Mo3Co in Cmmm by EAM (force field) (remark: doubtful: it relaxed to a cell whose proportions differ from the given one's by over 8%) -> mean atomic volume 14.8 A^3/atom
Li2TaNbO6 in R3, +1% biaxial strain in the (11-20) plane by CHGNet 0.3.0 (machine-learned potential) -> mean atomic volume 11.2 A^3/atom
rock salt CdS in Fm-3m, cubic by PET-OMAD-S (machine-learned potential) -> mean atomic volume 19.7 A^3/atom; vs experimental value: CdS (F-43m): volume 24.81 Å³/atom (diffraction)
Sr2MnGe2O7 in P-421m by PBE+U -> mean atomic volume 15.8 A^3/atom
ordered GaAs0.2Sb0.8 in R3m, rhombohedral by WC -> calculated band gap E_g 0.00 eV; vs experimental value: GaAs0.2Sb0.8 (alloy, F-43m): band gap 0.68 eV (polycrystal, 300 K, optical)
RhCo in P-6m2, hexagonal, biaxial ε_∥ = -2.4%, (10-10) plane by SevenNet-l3i5 (machine-learned potential) (remark: without LO-TO splitting) -> highest phonon wavenumber at q = 0 (without LO–TO splitting) 339 1/cm
ScYO3 in Cm by MACE-MPA-0 (machine-learned potential) -> mean atomic volume 13.9 A^3/atom
hexagonal ReB2 in P6_3/mmc, hexagonal by SCAN (remark: doubtful: it includes the strain energy of another functional's geometry) -> formation energy -0.39 eV per atom
H2TiTeO6 in R-3 by mBJ (remark: doubtful) -> m_h* (harmonic average over directions) 1.274 m₀
Zn2SnGeN4 in Pc by PBE -> minimum distance from Zn to its nearest neighbors 2.030 Å, maximum first-shell Zn–neighbour separation r_max 2.126 Å
Ge5Si11 in Pm, -0.5% biaxial strain in the (001) plane by r2SCAN -> mean atomic volume 20.7 A^3/atom
Tb2Ni3In4Ga5 in Cmcm by PBE -> lattice constant a 13.50 Å, lattice constant b 7.848 Å, c 9.751 Å
MgMnSeTe in Pmm2, orthorhombic by PBEsol -> formation energy -0.56 eV per atom
Cs2CdSeSO6 in R3m, at 4.5 GPa by r2SCAN -> lattice constant a 5.665 Å, c 19.94 Å, theoretical density 5.261 g/cm^3, mean NN distance 1.938 Å, minimum distance from S to its nearest neighbors 1.535 Å, maximum first-shell S–neighbour separation r_max 1.535 Å
GeSi5 in P3m1, trigonal by PBEsol -> mean atomic volume 20.6 A^3/atom
stannite-type Cu2FeSnSe4 by SevenNet-l3i5 (machine-learned potential) -> mean atomic volume 23.5 A^3/atom